DFT results

At the MACE-MPA-0 (machine-learned potential) level, the (110) surface of B2 CoFe (Pm-3m) (7.9 Å film) shows a specific surface energy of 2.43 J m-2.

According to optB86b-vdW, an atomically thin sheet of AsPTe3 (C2/m, monoclinic) (2-layer stack) has a calculated energy band gap of 0.35 eV.

At the r²SCAN level, neutral Ni on the Mn site (NiMn) in MnFeNi (I4mm, tetragonal) (periodic cell with 54 atoms) shows a density of states N(E) averaged over approximately E_F ± 0.4 eV of 0.661 states/eV per atom, a spin polarization near the Fermi level of 1.09 % and a max. atomic spin moment m_s of 3.318 Bohr magnetons.

According to GGA-PBEsol, Ga3PAsSb (Imm2, orthorhombic) has a Hill-averaged shear modulus G_H of 40.28 GPa, a Hill Young's modulus E_H of 100.5 GPa, a Poisson's ratio ν_H in the Hill approximation of 0.248, a Vickers hardness H_V from an empirical formula of 6.082 GPa and a polycrystalline longitudinal elastic wave velocity v_l of 4.844 km/s.

At the r2SCAN+rVV10 level, a neutral vacant Ti site (VTi) (site 2 of 2) in HfTiN2 (P2/m, monoclinic) (periodic cell with 24 atoms) shows a density of states N(E) averaged over approximately E_F ± 0.4 eV of 0.305 states/eV per atom.

At the GGA-PBE level, Ag4GeCS6 (Cm) shows a Hill-averaged shear modulus G_H of 7.27 GPa, a Hill Young's modulus E_H of 19.29 GPa, a Γ-point frequency of the computational cell's topmost phonon branch of 923.9 cm⁻¹, a Poisson's ratio ν_H in the Hill approximation of 0.328, a polycrystalline longitudinal elastic wave velocity v_l of 2.648 km/s and an aggregate shear-wave velocity V_S of 1.341 km/s.

According to r²SCAN, a slab cut parallel to the (11-20) plane of PdAu (~8 Å thick ({110} of the parent cubic lattice), outermost Pd replaced by Pt) has a density of states N(E) averaged over approximately E_F ± 0.2 eV of 0.992 states/eV per atom.

According to LDA, Fe3Sn (Fm-3m, cubic) has a total magnetic moment per atom of 1.52 Bohr magnetons per atom. In experiments on Fe3Sn (P63/mmc), the saturation moment per atom is 1.7 μB (single crystal, 2 K, SQUID magnetometry).